Computed values

Formula, Symmetry, measured, Theory, Remark, Average volume per atom [A^3/atom]
Cd2Hg2S3Se, Pm, -, HSE, -, 27
alpha-PbO2, -, volume 13.49 Å³/atom (diffraction), r2SCAN+rVV10, -, 14
monoclinic In2Ga2P3Sb, Cm, -, GGA-PBEsol, -, 25
monoclinic Sr2TeSeV4O16, C2/m, -, SCAN+rVV10, doubtful: the cell may not be fully relaxed, 15